First-principles data

Si<sub>4</sub>H<sub>8</sub>N<sub>2</sub>S<sub>2</sub> in C2/c (-3% biaxial strain in the (100) plane, other dimensions held) was studied in r2SCAN+rVV10, where its E<sub>strained</sub> − E<sub>unstrained</sub> equals 1.944 meV per atom and its average in-plane stress (σ<sub>xx</sub> + σ<sub>yy</sub>)/2 (tensile > 0) equals -0.851 GPa.
Within PBEsol, HfRu<sub>5</sub>Si<sub>4</sub> in P4/mmm is found to have an E<sub>form</sub> of -0.69 eV per atom.
Within mTASK, C<sub>6</sub>H<sub>4</sub>S<sub>4</sub> in P2<sub>1</sub>/c (at 4.5 GPa) is found to have a reciprocal of the direction-averaged inverse hole effective mass of 1.444 m₀.
Within RPA@r2SCAN, NbNi7 in P-6m2 (remark: doubtful: it includes the strain energy of another functional's geometry) is found to have an E<sub>form</sub> of -0.07 eV per atom.
Within r²SCAN, Ta<sub>2</sub>Co<sub>8</sub>NiGa in P3m1 is found to have a calculated band gap of 0.00 eV.
Ga<sub>7</sub>P<sub>4</sub>As<sub>3</sub> in R3m was studied in vdW-DF-C09, where its calculated band gap equals 0.87 eV.
Within SevenNet-0 (machine-learned potential), ZrNbO<sub>4</sub> in Pmmm is found to have a polycrystalline shear modulus in the Voigt-Reuss-Hill approximation of 58.37 GPa, an E<sub>VRH</sub> of 159.6 GPa, a VRH Poisson's ratio of 0.367, a longitudinal wave velocity of the polycrystalline aggregate of 7.200 km/s, a v<sub>t</sub> (polycrystal) of 3.302 km/s and a Debye temperature Θ<sub>D</sub> from the average sound velocity of 473.3 K.
Within LDA, V<sub>2</sub>MoO<sub>8</sub> in C2/m is found to have a volume of 12.2 Å³ per atom. As measured, V2MoO8 (Cmm2) has a volume of 13.18 Å³/atom (diffraction).
Within HSE12, VGa<sub>2</sub> in P6<sub>2</sub>22 is found to have a density of states within about 0.2 eV of the Fermi energy of 0.332 states/eV per atom.
Within MS-B86bl, NiCuAl<sub>4</sub> in P3m1 is found to have a density of states within about 0.2 eV of the Fermi energy of 0.338 states/eV per atom.
LaCo<sub>3</sub>CuC in P6/mmm was studied in MACE-MPA-0 (machine-learned potential), where its elastic stiffness constant C<sub>44</sub> equals 44.71 GPa, its VRH Poisson's ratio equals 0.324, its longitudinal wave velocity of the polycrystalline aggregate equals 5.030 km/s, its v<sub>t</sub> (polycrystal) equals 2.567 km/s and its Debye temperature Θ<sub>D</sub> from the average sound velocity equals 365.5 K.
Within r2SCAN+rVV10, Co3CuSe4S4 in C2/m is found to have an E<sub>form</sub> of -0.33 eV per atom.
C<sub>10</sub>H<sub>10</sub>O<sub>4</sub>S<sub>2</sub> in P-1 (at 8 GPa) was studied in SCAN, where its reciprocal of the direction-averaged inverse hole effective mass equals 1.012 m₀.
Within HSE06, Ta<sub>3</sub>MoN<sub>2</sub> in P3m1 is found to have a B<sub>0</sub> of 294 GPa.
Within HSE06, Hg<sub>3</sub>ZnS<sub>4</sub> in Amm2 (Imm2 order) is found to have a total-energy difference E − E(ordered P-43m) of 10.09 meV per atom.
Within r2SCAN+SOC, φ-AgIn<sub>2</sub> (+1.5% uniaxial strain along [001], other dimensions held) (remark: doubtful: the k-mesh, or the interpolation on it, may be too coarse) is found to have an E<sub>strained</sub> − E<sub>unstrained</sub> of 1.211 meV per atom and a stress along the uniaxial loading direction (positive for tension) of 1.285 GPa.